Calculated properties

Ni₅Pt₆Co in Cmmm
functional: PET-OMat-S (machine-learned potential)
remark: without LO-TO splitting
highest-frequency Γ mode without LO–TO splitting: 235 cm-1

Ta4V5 in I4/mmm
functional: PET-OMAD-S (machine-learned potential)
bulk elastic modulus: 171 GPa

Ti5Se4 in I4/m, at 2.5 GPa
functional: r2SCAN+SOC
theoretical electronic band gap: 0.00 eV

SrCuSeF in P4/nmm, +1.5% biaxial strain in the (001) plane
functional: PBEsol
average electron effective mass: 0.24 m0

ScMg₂N in R-3m
functional: BEEF-vdW
bulk elastic modulus: 61 GPa

Sn₃As₄ in P-43m, P = 1 GPa
functional: B3PW91
theoretical minimum direct energy gap: 1.697 eV

Co₃NbTe₄ in P-43m
functional: PET-OMat-S (machine-learned potential)
cell volume per atom: 23.4 Å^3/atom

SiSSe in P2₁/c, +1% uniaxial strain parallel to [001]
functional: LDA
cell volume per atom: 23.3 Å^3/atom

Ni₂ZrSi₂ in I4/mmm, ε_biax = +2% in the (100) plane
functional: HSE12
cell volume per atom: 13.7 Å^3/atom
measured: unstrained Ni2ZrSi2 (I4/mmm): volume = 13.61 Å³/atom (diffraction)

NiLa₄O₈ in Cmmm, -1% uniaxial strain parallel to [001]
functional: r²SCAN
unit-cell edge length a: 5.320 Å
unit cell dimension b: 12.75 Å
c lattice constant: 5.254 Å
density: 6.919 g/cm3
mean nearest-neighbour (NN) spacing: 2.095 Å
shortest Ni–neighbor distance in the first coordination shell: 1.827 Å

MoHf₄ in Fmmm
functional: vdW-DF-cx
remark: doubtful: it includes the strain energy of another functional's geometry
enthalpy of formation: 0.12 eV per atom

Sn₂NbSe₂S₄ in C2/m, ε_biax = +1.5% in the (001) plane
functional: r2SCAN+D3(BJ)
theoretical electronic band gap: 0.00 eV

C18H14O2Te2 in P-1
functional: mTASK
theoretical minimum direct energy gap: 1.198 eV

C₃₀H₃₆Br₂N₂S₄ in P-1
functional: RS-DDH
theoretical minimum direct energy gap: 2.430 eV

NbHf₃CN₂ in Imm2, +1% uniaxial strain parallel to [001]
functional: r²SCAN
average DOS within approximately ±0.2 eV of the Fermi level: 0.392 states/eV per atom
strain-induced change in total energy: 1.466 meV/atom
uniaxial stress σ (positive in tension): 3.723 GPa

ZnNi₃Y₂Ge₄ in P-4m2, P = 12 GPa
functional: PBEsol
cell volume per atom: 14.7 Å^3/atom

HfTlAg₃S₄ in P-43m
functional: BEEF-vdW
theoretical electronic band gap: 1.93 eV

PuTl₂Cl₆ in P-3m1
functional: HLE17
largest single-site spin moment (m_max): 4.668 μ_B

Al₄Pt₂Ta₂Nb in C222, P = 4 GPa
functional: SG4
average DOS within approximately ±0.2 eV of the Fermi level: 0.825 states/eV per atom

CuCaSrO₂F₂ in Cmcm
functional: HSE06
average DOS within approximately ±0.4 eV of the Fermi level: 0.084 states/eV per atom

SnCdPb₂Te₄ in R-3m
functional: SevenNet-l3i5 (machine-learned potential)
bulk elastic modulus: 40 GPa

alpha-GaAgO₂, +1.6% uniaxial strain parallel to [0001]
functional: WC
average electron effective mass: 0.29 m0

FeCo4Si2 in R-3m
functional: BLYP
magnetic moment per atom: 0.63 μB/atom

ordered Ge₀.₅Si₀.₅O₂ in P-42₁m, under biaxial strain of +1.6% in the (001) plane, other dimensions fixed
functional: AM05
theoretical electronic band gap: 2.83 eV

In4AlP3Sb2 in I-4m2
functional: vdW-DF2
enthalpy of formation: -0.20 eV per atom

PdPt₃Hf₄ in Pm
functional: r2SCAN+rVV10
cell volume per atom: 18.4 Å^3/atom

chalcopyrite GaAgTe₂, +1% uniaxial strain parallel to [110]
functional: r2SCAN+rVV10
theoretical minimum direct energy gap: 0.695 eV
measured: unstrained GaAgTe2 (I-42d): band gap = 1.15 eV

Bi₄S₃ in R-3m
functional: r2SCAN-L
remark: doubtful: it includes the strain energy of another functional's geometry
enthalpy of formation: -0.29 eV per atom

Fe5CoNi in R3m, +1.5% biaxial strain in the (10-10) plane
functional: PBEsol
remark: doubtful: the cells may be in different spin or electronic states, so their differences needn't come from the stated change
cell volume per atom: 10.4 Å^3/atom

SrSiS₃ in Pm-3m
functional: WC
average DOS within approximately ±0.2 eV of the Fermi level: 0.397 states/eV per atom

Sc₂S in P6₃mc
functional: r²SCAN
unit-cell edge length a: 3.542 Å
c lattice constant: 11.48 Å
density: 3.249 g/cm3
mean nearest-neighbour (NN) spacing: 2.559 Å
shortest S–neighbor distance in the first coordination shell: 2.558 Å
largest S–ligand distance in the first coordination shell: 2.561 Å

NiCoCaSi₂ in I-4
functional: TASK
average DOS within approximately ±0.4 eV of the Fermi level: 0.509 states/eV per atom
spin polarisation near the Fermi level: 2.29 %
largest single-site spin moment (m_max): 0.864 μ_B